First-principles data

TaNbVWTe8 (Cm), under biaxial strain of +4.5% in the (100) plane, other dimensions fixed
functional: HSE06
theoretical band gap: 0.00 eV

Sc2S2Se (Immm), +1.5% shear strain between [001] and [100]
functional: DD-RSH-CAM
theoretical band gap: 2.38 eV

GaVO4 (Cmcm)
functional: HSE06
theoretical band gap: 4.84 eV

brannerite-type zinc metavanadate (C2/m), (010) in-plane biaxial strain of +1.5%
functional: HSE06
theoretical band gap: 3.71 eV
expt.: unstrained ZnV2O6 (C2/m): band gap = 2.09 eV (powder, diffuse reflectance)

Zr4N2O5 (I4cm)
functional: mTASK
theoretical band gap: 3.49 eV

Pt2Ni2CuRu3 (I4mm)
functional: HISS
theoretical band gap: 0.00 eV

Cu2Al2GeO6 (C2/m)
functional: HSE06
theoretical band gap: 3.04 eV

BaCuSeF (P4/nmm)
functional: r2SCAN
theoretical band gap: 1.73 eV
expt.: band gap = 3.0 eV (P4/nmm, 298 K, bulk, undoped)

MgCd2Te3 (Cm), ordered Cm structure
functional: PBEsol
theoretical band gap: 1.14 eV

C14H12N2O4 (P-1), (001) in-plane biaxial strain of +0.8%
functional: HSE06+D3
theoretical band gap: 4.18 eV

Rb2CdGeSe4 (I-4), I-4 order with 100% unlike pairs
functional: PBEsol0
theoretical band gap: 3.03 eV

Fe2Co2Cu5Au3 (Cm), (001) in-plane biaxial strain of -1.5%
functional: PBEsol
theoretical band gap: 0.00 eV

Cd3Sn2Se2Te3 (C2/m), (001) in-plane biaxial strain of -0.75%
functional: HISS
theoretical band gap: 0.00 eV

LaYbSe2S (Cmc21)
functional: HSE06
remark: doubtful: two programs disagree under PBEsol; 4f levels left out
theoretical band gap: 1.31 eV

Sr2LuFeO6 (Fm-3m), (001) in-plane biaxial strain of +2%
functional: PBEsol
remark: not the ground state
theoretical band gap: 0.20 eV

HPC-bismuth sesquioxide
functional: M08-HX
theoretical band gap: 5.18 eV
expt.: Bi2O3 (β): band gap = 2.75 eV (powder, particles about 150 nm)